Simulation summary

We ran r2SCAN meta-GGA on V<sub>2</sub>InO<sub>5</sub> (No. 59) and found that its largest on-site spin moment is 1.470 Bohr magnetons.

When Bi<sub>2</sub>V<sub>4</sub>O<sub>11</sub> (No. 12) is calculated with r2SCAN meta-GGA, the largest on-site spin moment is 1.090 Bohr magnetons.

When alpha-MnTe (-1% biaxial strain in the (0001) plane) is calculated with HSE06 hybrid DFT, the largest on-site spin moment is 4.388 Bohr magnetons. Experimentally, unstrained MnTe (NiAs type, P63/mmc) has an ordered moment of 5 μB (for Mn).

When AgCrS<sub>2</sub> (No. 12) (-2.4% biaxial strain in the (001) plane) is calculated with DFT (PBEsol), the largest on-site spin moment is 2.573 Bohr magnetons, the strain energy per atom is 10.48 meV atom⁻¹ and the mean in-plane stress σ<sub>∥</sub> (positive = tensile) is -3.624 GPa. Measurements on unstrained AgCrS2 (R3m) find an ordered moment of 2.66 μB (for Cr, 1.5 K, neutron powder diffraction).

When MgMnSeTe (No. 6) (+2% uniaxial strain along [001], other dimensions held) is calculated with DFT (PBEsol), the largest on-site spin moment is 4.187 Bohr magnetons, the strain energy per atom is 2.572 meV atom⁻¹ and the stress along the uniaxial loading direction (positive for tension) is 1.896 GPa.

We ran r2SCAN meta-GGA on CdMnSeTe (No. 8) (+1.5% uniaxial strain along [100]) and found that its largest on-site spin moment is 4.173 Bohr magnetons.

We ran DFT (PBE) on HgFeAl4Se8 (F-43m, cubic) and found that its largest on-site spin moment is 3.189 Bohr magnetons.

We ran PBE+D2 on LiFeC<sub>2</sub>O<sub>6</sub> (No. 155) and found that its largest on-site spin moment is 3.841 Bohr magnetons.

When Bi2FeAlO6 (R3) is calculated with DFT-LDA (remark: not the ground state), the largest on-site spin moment is 3.884 Bohr magnetons.

When SrPbCrNbO<sub>6</sub> (No. 216) is calculated with DFT (PBEsol), the largest on-site spin moment is 2.540 Bohr magnetons.

When VNiB<sub>2</sub> (No. 62) is calculated with DFT (PBE), the largest on-site spin moment is 0.000 Bohr magnetons.

When Na<sub>4</sub>TlMnO<sub>4</sub> (No. 31) is calculated with r2SCAN meta-GGA, the largest on-site spin moment is 3.600 Bohr magnetons.

We ran PBE+U on CuNiNbO<sub>4</sub> (No. 91) and found that its largest on-site spin moment is 1.800 Bohr magnetons.

We ran r2SCAN meta-GGA on hexagonal ErSi<sub>2</sub> and found that its largest on-site spin moment is 2.727 Bohr magnetons.

When AgFeZr2F11 (C2/m) is calculated with PBE+U, the largest on-site spin moment is 3.800 Bohr magnetons.

We ran PBE+U on NaAgCr<sub>3</sub>O<sub>7</sub> (No. 69) and found that its largest on-site spin moment is 2.620 Bohr magnetons.

When Cr2O3 (R-3c) is calculated with r2SCAN meta-GGA, the largest on-site spin moment is 2.748 Bohr magnetons. In experiments on Cr2O3 (R-3c), the ordered moment is 2.8 μB (for Cr, 4.2 K).

We ran PBE+U on LiCu<sub>3</sub>V<sub>2</sub>F<sub>12</sub> (No. 65) and found that its largest on-site spin moment is 1.880 Bohr magnetons.

We ran DFT (PBEsol) on NbMo<sub>2</sub>CrN<sub>4</sub> (No. 10) (+0.75% uniaxial strain along [100]) (remark: doubtful) and found that its largest on-site spin moment is 0.387 Bohr magnetons.

When HfVTi<sub>2</sub>O<sub>8</sub> (No. 35) (-0.5% biaxial strain in the (100) plane) is calculated with optB86b-vdW, the largest on-site spin moment is 0.885 Bohr magnetons.

We ran DFT-LDA on MgCr2O4 (Cmc21) and found that its largest on-site spin moment is 2.617 Bohr magnetons. In experiments on MgCr2O4 (I41/amd), the ordered moment is 1.94 μB (for Cr, neutron diffraction).

We ran DFT (PBE) on Fe<sub>2</sub>Co<sub>4</sub>InSi (No. 166) (+2% biaxial strain in the (0001) plane) and found that its largest on-site spin moment is 2.883 Bohr magnetons, its strain energy per atom is 8.486 meV atom⁻¹ and its mean in-plane stress σ<sub>∥</sub> (positive = tensile) is 6.106 GPa.

We ran r2SCAN meta-GGA on V<sub>2</sub>Ag<sub>5</sub>O<sub>6</sub> (No. 162) and found that its largest on-site spin moment is 1.050 Bohr magnetons.

When spinel Mg<sub>2</sub>VO<sub>4</sub> (spins alternating (001) planes) is calculated with DFT (PBEsol), the largest on-site spin moment is 0.914 Bohr magnetons and the energy relative to the solution obtained from ferromagnetic initial spins is 24.26 meV per V atom.